Simulation summary

According to HSEsol, cubic RbPb26Se26F (Fm-3m, no. 225) has a formation energy of -0.66 eV per atom.
At the DFT-r2SCAN level, orthorhombic TaCo4Ga3 (Pmmn, no. 59) shows a crystal density of 10.55 g/cm3, a decomposition energy (negative if stable) of 29 meV per atom, a cohesive energy of 4.67 eV per atom and a DOS at E_F of 0.32 per eV per atom.
According to DFT-r2SCAN, Ca15Ge9O32 (P1) has a cell volume per atom of 14.5 Å^3/atom.
At the r2SCAN+rVV10 level, tetragonal TlAlAs2 (P-4m2, no. 115) shows a formation energy of -0.23 eV per atom.
At the DFT-r2SCAN level, KHg4Ga5S12 (P1) shows a formation energy of -0.69 eV per atom.
According to DFT-r2SCAN, orthorhombic CsCuThSe2S (Cmcm, no. 63) has a formation energy of -1.62 eV per atom.
According to r2SCAN, with faces that a learned potential relaxed and DFT didn't, K2Zn13S14 (P-4m2) has a nanoparticle formation energy ΔE_f at a size of 5 nm, using slab models relaxed only with a machine-learned interatomic potential of -0.913 eV per atom.
At the DFT-HSE06 level, orthorhombic Th3GeSi4 (Amm2, no. 38) shows a formation energy of -0.71 eV per atom.
At the DFT-PBEsol level, barite (BaSO4) shows a B_0 of 58 GPa. In the lab, it shows a bulk modulus of 55 GPa (295 K, Voigt-Reuss-Hill average of measured elastic constants).
According to r2SCAN+rVV10, the (0001) surface of NaPtGa2 (R-3m) has a vacuum work function of 1.89 eV.
At the r2SCAN+rVV10 level, monoclinic RuSbS (P21, no. 4) shows a computed band-gap energy of 1.04 eV.
At the DFT-r2SCAN level, tetragonal FeCoSb (I4/m, no. 87) shows a highest magnetic moment on any atom of 2.84 μ_B, a μ_0M_s of 0.96 T, a magnitude of the spin polarization at the Fermi level of 23 % and a ferromagnetic stabilization energy relative to the lowest competing magnetic order of 44 meV per magnetic atom.
According to r2SCAN+U, monoclinic Ba2Bi2O5 (P21/m, no. 11) has a crystal density of 6.62 g/cm3 and a decomposition energy (negative if stable) of -24 meV per atom.
According to DFT-r2SCAN, a H interstitial defect (H_i) in orthorhombic Sr3Ca3RhPd2 (Pnma, no. 62) has an interstitial hydrogen binding energy of 0.74 eV, an effective volume of one added hydrogen atom of 4.4 Å3 and a change in the cell's net magnetic moment due to a single hydrogen interstitial of 0.00 μ_B.
According to DFT-r2SCAN, trigonal HfNb2C2 (P-3m1, no. 164) has a formation energy of -0.70 eV per atom.
According to DFT-r2SCAN, NaTe2 (I4/mcm) has a B_0 of 27 GPa.
At the DFT-r2SCAN level, orthorhombic YPd5Ag2Hg2 (Cmmm, no. 65) shows a magnetization M of 0.00 Bohr magnetons per atom.
According to r2SCAN, against HSE06's band edges, a vanadium substitutional on Be in orthorhombic BeSi2CN2 (Cmc21, no. 36) has an E_C − E_D of 0.99 eV, an acceptor energy level E_A measured from the top of the valence band of 3.81 eV and a depth of the deepest vanadium defect level of 0.99 eV.
At the RPBE level, the (110) surface plane of tetragonal Y2MgNi2 (P4/mbm, no. 127) (remark: on (110), nearest to Ni) shows an E_a(N2(g) dissociative adsorption, RPBE) of 0.18 eV.
According to DFT-r2SCAN, cubic Ru2VSi (Fm-3m, no. 225) has a cell volume per atom of 12.8 Å^3/atom.
At the DFT-r2SCAN level, the (131) surface plane of monoclinic Cd5ZnO6 (C2/m, no. 12) shows an ionization potential of 4.99 eV.
At the DFT-r2SCAN level, tetragonal Pd5AgAu3In (P4/mmm, no. 123) shows a crystal density of 13.65 g/cm3, a decomposition energy (negative if stable) of 14 meV per atom, a cohesive energy of 3.87 eV per atom and a DOS at E_F of 0.28 per eV per atom.
According to DFT-r2SCAN, orthorhombic ordered In1.5Al0.5O3 (Pnma, no. 62) has a computed band-gap energy of 1.85 eV.
At the DFT-r2SCAN level, ZrCo2Si2 (P4/nmm) shows a magnetization M of 0.00 Bohr magnetons per atom.